DFT results

We ran r²SCAN on Ni3InAs (Pbcm) and found that its interband ε2 (3 eV) is 11 and its interband ε2 (5 eV) is 9.7.
When Ag2BiLa5 (No. 140) is calculated with r²SCAN, the electrons per atom (filled shells, La 5d) is 2.2, the band centre from the Fermi level (filled shells, La 5d) is -1.34 eV, the electrons per atom (filled shells, La 4f) is 0.1, the band centre from the Fermi level (filled shells, La 4f) is -1.23 eV, the electrons per atom (filled shells, Ag 4d) is 9.7 and the band centre from the Fermi level (filled shells, Ag 4d) is -5.14 eV.
When Co3O8U2 (No. 58) is calculated with r²SCAN+U, the volume is 12 Å³ per atom. As measured, Co3O8U2 (Pnnm) has a volume of 12.45 Å³/atom (diffraction).
We ran r²SCAN+rVV10 on CsKSe2SnTe (No. 2) and found that its volume is 38 Å³ per atom.
When AgInO8Se2 (No. 148) is calculated with r²SCAN, the bulk modulus is 43 GPa.
We ran r²SCAN+rVV10 on MnC12N4H8Se2Cl2 (P-1) and found that its distance to the next valence band of its spin is 0.06 eV.
We ran r²SCAN+rVV10 on CeNiSe3Tl (No. 11) and found that its volume is 28 Å³ per atom.
When TaPt3Zn2 (P4/mmm) is calculated with r²SCAN, the electrons per atom (filled shells, Ta 5d) is 4.0, the band centre from the Fermi level (filled shells, Ta 5d) is -3.00 eV, the electrons per atom (filled shells, Pt 5d) is 9.1, the band centre from the Fermi level (filled shells, Pt 5d) is -3.92 eV, the electrons per atom (filled shells, Zn 3d) is 10 and the band centre from the Fermi level (filled shells, Zn 3d) is -7.58 eV.
When C3P3Ta2Ti4 (No. 15) is calculated with r²SCAN, the plasma frequency is 3.18 eV, the rms Fermi velocity is 4.13 ×10⁵ m/s, the resistivity times mean free path is 20.6 ×10⁻¹⁶ Ω m², the lowest plasma frequency is 2.55 eV, the highest plasma frequency is 3.47 eV and the resistivity times mean free path along best axis is 17.1 ×10⁻¹⁶ Ω m².
We ran r²SCAN+U+rVV10 on I3Mn (No. 12) and found that its volume is 35 Å³ per atom.
We ran r²SCAN on ordered Hf0.75Zr0.25Co (No. 166) and found that its interband ε2 (3 eV) is 20 and its interband ε2 (5 eV) is 13.
When F4Sr (No. 12) is calculated with r²SCAN, the mean electron mass is 7.60 electron masses.
We ran r²SCAN on FePdSi (No. 129) and found that its magnetisation is 0.58 T and its spin polarisation at Fermi level is -62 %.
We ran r²SCAN on PPt2Zr6 (No. 189) and found that its shear modulus is 26.9 GPa, its Young's modulus is 76.0 GPa, its Poisson ratio is 0.41, its density is 9.01 g/cm³, its hydrostatic bulk modulus is 144 GPa and its universal anisotropy index is 1.6.
We ran r²SCAN on Mo6Nb2Ti (No. 2) and found that its mean Bader charge (Ti) is 1.13 e, its mean Bader charge (Nb) is 0.46 e and its mean Bader charge (Mo) is -0.34 e.
We ran r²SCAN+U on Ba2FeV2O9 (P21/m) and found that its calculated band gap is 0.7 eV.